DFT results

2H-BaCoO3 | r²SCAN | volume 13.0 Å3/atom; vs observed: BaCoO3 (P-6m2): volume 13.11 Å³/atom (diffraction)
MgGaAlO4 (space group P4122) | r²SCAN | volume 9.6 Å3/atom
Zr3NiAl2N (space group Fd-3m) | r²SCAN | volume 15.5 Å3/atom
GaSbTe (space group Pnma) | rev-vdW-DF2 | volume 30.9 Å3/atom
Fe2Al2SiTe2 (space group R-3m) | r²SCAN | volume 20.6 Å3/atom
Li5CuBi2 (space group P-4m2) | r²SCAN | volume 18.0 Å3/atom
LiPrZn2Al2 (space group Cmmm) | r²SCAN | volume 18.4 Å3/atom
Cs3NdSb2O6 (space group P-3m1) | r²SCAN | volume 23.1 Å3/atom
NF3 (space group R3c) | rev-vdW-DF2 | volume 15.6 Å3/atom
monoclinic MoO2 (space group P21/c) | r²SCAN | volume 10.9 Å3/atom; vs observed: volume 10.96 Å³/atom (diffraction)
Ca5Mg4V6O24 (space group I4122) | r2SCAN+U | volume 12.2 Å3/atom
Hg6TeO6F6 (space group R-3) | r²SCAN | volume 14.2 Å3/atom
Mo3B2S9 (space group P-62m) | r2SCAN+rVV10 | volume 18.1 Å3/atom
MoO3 (space group Pmc21) | r²SCAN | volume 13.7 Å3/atom; vs observed: MoO3 (Pnma): volume 12.69 Å³/atom (diffraction)
Cu2In3Ga (space group P-4m2) | GGA-PBEsol | volume 19.4 Å3/atom
Cs2MgCdBr6 (space group Fm-3m) | r2SCAN+rVV10 | volume 31.8 Å3/atom
HfSn(BO3)2 (space group R-3) | HSE | volume 12.1 Å3/atom
Zr2AsTe (space group P63/mmc) | r²SCAN | volume 22.8 Å3/atom
K2Li4Lu4O9 (space group C2/m) | HSE | volume 12.8 Å3/atom
Cs2Mo4O13 (space group P63) | r2SCAN+U | volume 19.7 Å3/atom
NdZn2Al2 (space group I4/mmm) | r²SCAN | volume 19.0 Å3/atom
PrTa2Si2C (space group P4/mmm) | r²SCAN | volume 17.4 Å3/atom
Mg3N2 (space group Ia-3) | r²SCAN | volume 12.2 Å3/atom
TiW (space group Cmmm) | r²SCAN | volume 16.1 Å3/atom
NaSrCa2Nb4O12 (space group Pm) | r²SCAN | volume 12.3 Å3/atom
V2O5 (space group Cc) | r2SCAN+rVV10 | volume 12.8 Å3/atom; vs observed: V2O5 (Pmmn): volume 12.80 Å³/atom (292 K, diffraction)
PbSn2O6 (space group P21/c) | r²SCAN | volume 12.5 Å3/atom
TbScSe2 (space group Fd-3m) | r²SCAN | volume 22.1 Å3/atom
Pt2US4 (space group I41/a) | r²SCAN | volume 19.7 Å3/atom
ScAsSe3 (space group Pnma) | r2SCAN+rVV10 | volume 24.8 Å3/atom
BaCu2O4 (space group Fmmm) | r2SCAN+U | volume 15.7 Å3/atom
LiBa3CeMgCd4As7 (space group R3m) | r²SCAN | volume 27.1 Å3/atom